Simulation summary

At the DFT-r2SCAN level, the (010) surface plane of CaZnSiO4·H2O (Cc) shows an ionisation energy of 5.72 eV.
At the r²SCANh level, CaMg7Hg8O16 (C2/m) shows a total magnetic moment per atom of 0.00 μB/atom.
According to r²SCAN+U, scaled to measurement, ZnSbO2Cl (P21/m) has a r2SCAN+U-derived photon energy of Mn(II) emission of 1.85 eV.
At the r²SCAN+rVV10 level, Cu2Al2TeSe3 (C2) shows a volume per atom of 22.7 Å³/atom.
At the the study of adsorption in BEEF-vdW (on RPBE's structures) level, the (010) surface of ZrIrSi (Pnma) (slab: large) shows a BEEF-vdW error estimate for E_ads(H) of 0.08 eV.
At the r²SCAN+rVV10 level, Hf6NiGa2 (P-62m) shows a mass per unit volume of 12.34 g/cm^3, a formation energy ΔEcp relative to the most competing phases of -3 meV atom⁻¹, an E_coh of 6.11 eV atom⁻¹ and a DOS at the Fermi level of 0.87 per eV per atom.
According to the RPA on formation and cohesion (on r²SCAN's orbitals), L10 MnPd (P4/mmm) has a cohesive energy in the random-phase approximation of 3.60 eV atom⁻¹.
At the DFT-r2SCAN level, Pd4Cu3Si (I4/mmm) shows an E_f of -0.32 eV atom⁻¹.
According to DFT-r2SCAN, RbAs (P212121) has a volume per atom of 35.0 Å³/atom. When it is measured, the volume is 34.27 Å³/atom (diffraction).
At the HSE06 with spin-orbit coupling where it matters, at 300 K level, Y6UO12 (R-3) shows a HSE06 electron DOS mass of 20.34 m_0.
According to DFT-r2SCAN, Nd63Sc (Fm-3m) has a volume per atom of 35.3 Å³/atom.
According to DFT-r2SCAN, Ca2HfO4 (Pbam) has a mass per unit volume of 5.85 g/cm^3, a formation energy ΔEcp relative to the most competing phases of 3 meV atom⁻¹ and an E_coh of 6.67 eV atom⁻¹.